1. fergusonite LaNbO4 [C2/c]: DFT-HSE06 computed smallest valence-to-conduction band gap at the same k-point 5.430 eV; vs measured: band gap 4.35 eV (monoclinic fergusonite, powder, UV-vis diffuse reflectance)
2. RhNbGe [#216]: WC computed smallest valence-to-conduction band gap at the same k-point 0.997 eV
3. Zn2Cd2SeTe3 [#115]: DFT-HSE06 computed smallest valence-to-conduction band gap at the same k-point 1.607 eV
4. PtNaPS4 [#140], at 1.5 GPa: DFT (LDA) computed smallest valence-to-conduction band gap at the same k-point 1.521 eV
5. InTlSeCl6 [#82]: GW (G0W0@r2SCAN) computed smallest valence-to-conduction band gap at the same k-point 4.143 eV
6. CaNa2S2 [P-3m1]: mBEEF computed smallest valence-to-conduction band gap at the same k-point 4.231 eV
7. BaSrLa4Cd2O10 [I422], on the lattice of BaSrLa4Zn2O10: DFT-HSE06 computed smallest valence-to-conduction band gap at the same k-point 4.331 eV
8. rock-salt CsF, +1.6% [001] uniaxial strain: HSE06@PBE computed smallest valence-to-conduction band gap at the same k-point 7.702 eV
9. BaSrScNbO6 [Cm], +0.5% biaxial strain in the (001) plane: evGW@r2SCAN computed smallest valence-to-conduction band gap at the same k-point 5.277 eV
10. SnZnAu2S3Se [#1]: AM05 computed smallest valence-to-conduction band gap at the same k-point 0.839 eV
11. Hf2SnS2Se4 [P3m1], +3% biaxial strain in the (0001) plane: HSE06+D3(BJ) computed smallest valence-to-conduction band gap at the same k-point 2.032 eV, E(ε) − E(0) 19.66 meV/atom, mean in-plane stress σ_∥ (positive = tensile) 4.375 GPa
12. Nb2AlLuO8 [#8]: AM05 computed smallest valence-to-conduction band gap at the same k-point 3.413 eV
13. Ti2N2O [#139], fixed Zr2N2O cell: DD-r2SCANH computed smallest valence-to-conduction band gap at the same k-point 2.202 eV
14. Hg2MgTe3 [#44], at 2 GPa: DFT-HSE06 computed smallest valence-to-conduction band gap at the same k-point 1.101 eV
15. NiMg2N2 [#12], (001)-plane biaxial strain: +3%: M06-SX (remark: doubtful) computed smallest valence-to-conduction band gap at the same k-point 1.307 eV
16. Ga2In2STe3 [#156], (0001)-plane biaxial strain: +1.5%: r2SCAN+D3(BJ) computed smallest valence-to-conduction band gap at the same k-point 0.476 eV